First-principles data

Calculations on Y2Ag4Ga3Si (yttrium silver gallium silicide) (space group No. 38) with MACE-MPA-0 (machine-learned potential) yield a shear sound speed (polycrystalline) of 2.084 km/s and an elastic Debye temperature θ_D of 257.0 K.
Calculations on CsAuSe3 (cesium gold selenide) (space group No. 15) with HLE17 yield a calculated minimum direct band gap of 1.429 eV.
With DFT-HSE06, we obtain for CaSnF6 (calcium tin fluoride) (space group No. 149) a calculated minimum direct band gap of 8.072 eV.
Calculations on ordered AuBr0.5I0.5 (space group No. 113) ([110] axis strained uniaxially by -0.5%) with r²SCAN+D3(BJ) yield an atomic volume of 29.8 Å3/atom.
Calculations on NbRu4Al3 intermetallic (space group No. 47) with MS1 yield a calculated E_gap of 0.00 eV.
Calculations on HfFe5 intermetallic (space group No. 216) (P = 7.5 GPa) with DFT-r2SCAN yield a net magnetization of 1.94 μB per atom.
With DFT-PBEsol, we obtain for ZnPb2Sn2Te5 (zinc lead tin telluride) (space group No. 44) a DOS near E_F (about ±0.2 eV) of 0.152 states/eV per atom.
Calculations on ordered ScIn0.5Ga0.5O3 (space group No. 164) ([0001] axis strained uniaxially by -1%) with DFT-HSE06 yield an atomic volume of 12.1 Å3/atom.
Calculations on TiCoPtGa intermetallic (space group No. 119) (P = 4 GPa) with DFT-r2SCAN yield a lowest q = 0 optical phonon frequency ν_opt (minus sign if imaginary) of 137.4 cm-1.
With DFT-r2SCAN, we obtain for HfTaN (hafnium tantalum nitride) (space group No. 65) (at the lattice parameters of HfZrN) a DOS near E_F (about ±0.2 eV) of 0.516 states/eV per atom, a free-carrier plasma energy averaged over all directions of 4.407 eV and an orientation-averaged ρλ product of 12.63 10⁻¹⁶ Ω m².
With DFT-HSE06, we obtain for ordered Si0.5Ge0.5 (space group No. 187) a calculated E_gap of 0.94 eV. Experiment gives Si0.5Ge0.5 (alloy, amorphous) an optical gap of 1.45 eV (film, hydrogenated a-Si,Ge:H, about 50 at.% Ge, glow discharge, Tauc plot).
Calculations on ordered Mg0.25Zn0.75O (space group No. 166) with HLE16 yield a calculated E_gap of 3.12 eV. Experiment gives Mg0.25Zn0.75O (alloy, wurtzite, P63mc) a band gap of 3.8 eV (film, 300 K, optical absorption).
Calculations on Mg2RuGa (space group Imm2) with DFT-r2SCAN yield a calculated E_gap of 0.00 eV.
With DFT-PBEsol, we obtain for Ag2CuIn intermetallic (space group No. 123) an E_f of 0.01 eV/atom.
Calculations on α-Sr2VO4 (space group I4/mmm) (+3% biaxial strain in the (001) plane) with DFT-PBEsol yield an atomic volume of 13.3 Å3/atom. When unstrained Sr2VO4 (I4/mmm) is measured, the volume is 13.22 Å³/atom (diffraction).
With PET-OMat-S (machine-learned potential), we obtain for CoPdZn10 intermetallic (space group No. 12) a lowest q = 0 optical phonon frequency ν_opt (minus sign if imaginary) of 75.32 cm-1.
Calculations on Hf2TiMnAl3 intermetallic (space group No. 183) ([11-20] axis strained uniaxially by -2%) with DFT-r2SCAN (remark: doubtful) yield a lowest q = 0 optical phonon frequency ν_opt (minus sign if imaginary) of 114.4 cm-1.
With DFT-HSE06, we obtain for Rh2AgIn3 (space group P4/mmm) a lowest q = 0 optical phonon frequency ν_opt (minus sign if imaginary) of 54.46 cm-1.
Calculations on GaCuC4N4 (space group No. 215) with DFT-PBEsol (remark: without LO-TO splitting) yield a highest phonon wavenumber at q = 0 (without LO–TO splitting) of 2236 cm-1.
Calculations on Hf2VN3 (hafnium vanadium nitride) (space group No. 71) with DFT-HSE06 (remark: without LO-TO splitting) yield a highest phonon wavenumber at q = 0 (without LO–TO splitting) of 584 cm-1.
Calculations on ordered Zn0.25Cd0.75S0.25Se0.5Te0.25 (space group No. 8) with DFT-HSE06 yield a calculated E_gap of 1.35 eV.
With RS-DDH, we obtain for RbNaMgSe2 (rubidium sodium magnesium selenide) (space group No. 119) (at the lattice parameters of RbNaCdSe2) a calculated E_gap of 3.46 eV.
Calculations on PbSe2 (lead selenide) (space group No. 58) with LC-ωPBE yield a calculated E_gap of 5.06 eV.
With HSEsol, we obtain for ordered Sn0.25Si0.25Ge0.5 (space group No. 25) (P = 1.5 GPa) a calculated E_gap of 0.21 eV.
With DFT-PBEsol, we obtain for MgRuPdIn (space group F-43m) (-2.4% biaxial strain in the (111) plane) an atomic volume of 15.3 Å3/atom.
With DFT-HSE06, we obtain for ordered Na2SnSe1.5S0.5Te (space group No. 1) an average electron effective mass of 0.39 mₑ.
With DFT-HSE06, we obtain for SrBaB2S5 (space group No. 1) a calculated E_gap of 3.54 eV.
Calculations on ZrAuGa2 intermetallic (space group No. 123) with LAK yield an atomic volume of 18.2 Å3/atom.
Calculations on Cd2In2O5 (cadmium indium oxide) (space group No. 160) with LAK (remark: doubtful: it includes the strain energy of another functional's geometry) yield an E_f of -1.67 eV/atom.
Calculations on ZrGaSi (zirconium gallium silicide) (space group No. 187) with DFT-PBEsol yield an atomic volume of 16.7 Å3/atom.
Calculations on ordered Mg0.5Hg0.5BeTe2 (space group No. 156) with GW (G0W0@HSE06) yield a calculated minimum direct band gap of 1.952 eV.
With DFT-r2SCAN, we obtain for Ra2AsI (space group No. 166) an atomic volume of 46.2 Å3/atom.